C5H10Cl2O2 (Cc): calculated and measured properties

Volume: calculated: r2SCAN+rVV10 9.52 Å³/atom | experiment: 10.11 Å³/atom (140 K, diffraction)